DFT results

hexagonal Ru-Ir compound RuIr [P-6m2, hexagonal] / DFT-LDA / average volume per atom 13 Å3/atom
MoPt [Pmma], +0.75% biaxial strain in the (010) plane / DFT-LDA / average volume per atom 15 Å3/atom
orthorhombic CdCl2 (cadmium chloride) [Pnnm, orthorhombic] / GGA-PBE / average volume per atom 26 Å3/atom [observed: CdCl2 (R-3m): volume 24.94 Å³/atom (diffraction)]
antifluorite Rb2Se [Fm-3m], +1.5% biaxial strain in the (001) plane / r²SCAN / average volume per atom 44 Å3/atom [observed: unstrained Rb2Se (Fm-3m): volume 42.97 Å³/atom (diffraction)]
trigonal hafnium niobium silicide (HfNbSi) [P3m1, trigonal] / GGA-PBE / average volume per atom 19 Å3/atom
cubic Hf-Pd-Pb compound HfPdPb [F-43m, cubic] / PET-OMAD-S (machine-learned potential) / average volume per atom 22 Å3/atom
rhombohedral antimony [R-3m, rhombohedral], P = 1 GPa / DFT-LDA / average volume per atom 28 Å3/atom [observed: Sb (R-3m) at ambient pressure: volume 30.21 Å³/atom (299 K, diffraction)]
magnesite (MgCO3) [R-3c], at 6 GPa / GGA-PBEsol / average volume per atom 9 Å3/atom [observed: MgCO3 (R-3c) at ambient pressure: volume 9.31 Å³/atom (diffraction)]
D022 titanium trialuminide / GGA-PBE / average volume per atom 16 Å3/atom
tetragonal Mo-Ru compound MoRu2 [I4/mmm, tetragonal] / GGA-PBE / average volume per atom 15 Å3/atom
antifluorite magnesium stannide [Fm-3m, cubic] / PET-OMat-S (machine-learned potential) / average volume per atom 26 Å3/atom [observed: volume 25.73 Å³/atom (diffraction)]
cubic potassium tantalate / PET-OMAD-S (machine-learned potential) / average volume per atom 13 Å3/atom [observed: volume 12.69 Å³/atom (298 K, diffraction)]